Simulation summary

Task: estimate the TM result for orthorhombic HgCaSrF₆ (space group No. 44).
Answer: mean atomic volume 14.7 Å³/atom

Q: What does PBEsol give for InAl5P6 (space group R3)?
A: The mean atomic volume is 21.2 Å³/atom.

Q: What does HSE06 give for In3GaAlN5 (space group Cm) (at 4 GPa)?
A: The mean atomic volume is 13.1 Å³/atom.

Task: estimate the HISS result for YSi2 (space group P6/mmm) (+2.4% uniaxial strain along [1-100]).
Answer: mean atomic volume 18.6 Å³/atom
As measured, unstrained YSi2 (P6/mmm) has a volume of 17.53 Å³/atom (diffraction).

Task: estimate the HSE06+D3 result for monoclinic gallium oxychloride (GaOCl) (space group No. 11) (remark: doubtful: it relaxed to a cell whose proportions differ from the given one's by over 8%).
Answer: mean atomic volume 19.8 Å³/atom

Q: What does r²SCAN give for rhombohedral W₅Ta₂ (space group No. 166)?
A: The mean atomic volume is 16.4 Å³/atom.

Q: What does PBEsol give for Cs2TlInTe2 (space group Pm)?
A: The mean atomic volume is 43.4 Å³/atom.

Q: What does SevenNet-0 (machine-learned potential) give for tetragonal ordered Sc₀.₅In₀.₅N (space group No. 115)?
A: The mean atomic volume is 15.3 Å³/atom.

Q: What does r²SCAN give for tetragonal Al₄P₂AsSb (space group No. 82)?
A: The mean atomic volume is 23.1 Å³/atom.

Task: estimate the PBEsol+D3 result for cubic ordered Mg₀.₂₅Zn₀.₇₅Se (space group No. 215).
Answer: mean atomic volume 22.6 Å³/atom

Q: What does PBEsol give for hexagonal NaRb₂P (space group No. 194) ((0001) biaxial strain, ε = +1.5%)?
A: The mean atomic volume is 33.5 Å³/atom.

Q: What does PBEsol give for tetragonal ordered Mg₀.₅Zn₀.₅Se (space group No. 115) (at p = 2 GPa)?
A: The mean atomic volume is 23.4 Å³/atom.

Task: estimate the SevenNet-l3i5 (machine-learned potential) result for orthorhombic RuW₃ (space group No. 71).
Answer: mean atomic volume 15.8 Å³/atom

Q: What does r²SCAN give for Ti4NiZn (space group P4/mmm)?
A: The mean atomic volume is 15.3 Å³/atom.

Q: What does PBEsol give for triclinic AuNaHPS₄ (space group No. 1)?
A: The mean atomic volume is 22.7 Å³/atom.

Task: estimate the rVV10 result for 1T-platinum disulfide ((101̄0) biaxial strain, ε = -1.5%).
Answer: mean atomic volume 18.7 Å³/atom
Experimentally, unstrained PtS2 (P-3m1) has a volume of 18.26 Å³/atom (diffraction).

Task: estimate the PET-OMat-S (machine-learned potential) result for tetragonal Ni₅CuLi₂ (space group No. 139).
Answer: mean atomic volume 10.9 Å³/atom

Q: What does r2SCAN+SOC give for orthorhombic BeHg₃SeTe₃ (space group No. 25)?
A: The mean atomic volume is 30.1 Å³/atom.

Task: estimate the rVV10 result for trigonal TaSnMnS₆ (space group No. 156).
Answer: mean atomic volume 20.6 Å³/atom

Task: estimate the HSE06 result for tetragonal ordered ZrIn₀.₅Al₀.₅ (space group No. 123) ((100) biaxial strain, ε = +0.5%).
Answer: mean atomic volume 20.7 Å³/atom

Task: estimate the r²SCAN result for orthorhombic NbTaK₂O₆ (space group No. 44) ((010) biaxial strain, ε = +1%).
Answer: mean atomic volume 13.0 Å³/atom

Task: estimate the HSE06 result for monoclinic Cd₃ZnAs₄O₁₄ (space group No. 5).
Answer: mean atomic volume 13.3 Å³/atom

Q: What does optPBE-vdW give for rhombohedral NbScP₂ (space group No. 160)?
A: The mean atomic volume is 17.5 Å³/atom.

Q: What does r2SCAN+SOC give for trigonal Mo₂TiSiC₄ (space group No. 156)?
A: The mean atomic volume is 12.3 Å³/atom.